cesium indium iodide (Cs3In2I7) (space group I4/mmm) was studied in r2SCAN+rVV10, where its formation energy equals -1.2 eV atom⁻¹.
Tb6RhBr10 (space group P-1) was studied in r2SCAN+rVV10, where its formation energy equals -1.8 eV atom⁻¹.
Ga3SiCN3 (space group Pm) was studied in r2SCAN, where its formation energy equals -0.6 eV atom⁻¹.
Within r2SCAN, RbSm(CO3)2 (space group C2/c) is found to have a formation energy of -2.3 eV atom⁻¹.
When RuAl (Pm-3m) is measured, the formation enthalpy is -109 kJ/mol (calorimetry). B2 RuAl (space group Pm-3m) was studied in r2SCAN, where its formation energy equals -0.7 eV atom⁻¹.
GdFeO3-type bismuth manganite was studied in r2SCAN+U, where its formation energy equals -1.7 eV atom⁻¹.
In experiments on Bi2O3 (monoclinic, P21/c), the formation enthalpy is -574 kJ/mol (298 K). HP-Bi2O3 (space group P31c) was studied in r2SCAN, where its formation energy equals -1.2 eV atom⁻¹.
Within r2SCAN, PdSbTe (space group P213) is found to have a formation energy of -0.4 eV atom⁻¹.
In the lab, UAs (Fm-3m) shows a formation enthalpy of -234.3 kJ/mol (298.15 K, National Bureau of Standards selected thermochemical value). UAs (uranium arsenide) (space group R-3m) was studied in r2SCAN, where its formation energy equals -1.2 eV atom⁻¹.
Within r2SCAN, Cd4OS3 (space group Pmn21) is found to have a formation energy of -0.9 eV atom⁻¹.
Within r2SCAN+U, nickel palladium gold oxide (NiPdAu2O4) (space group C2/m) is found to have a formation energy of -0.7 eV atom⁻¹.
Within r2SCAN, LiSr2NH2 (space group Pnma) is found to have a formation energy of -0.6 eV atom⁻¹.
BeZnGe2As4 (space group I-42m) was studied in r2SCAN, where its formation energy equals -0.2 eV atom⁻¹.
Within r2SCAN, SmSbO4 (space group P21/c) is found to have a formation energy of -2.6 eV atom⁻¹.
Within r2SCAN+rVV10, barium tin sulfide (BaSn2S3) (space group P21/m) is found to have a formation energy of -1.2 eV atom⁻¹.
MnSn(BO3)2 (space group R-3) was studied in r2SCAN+U, where its formation energy equals -2.4 eV atom⁻¹.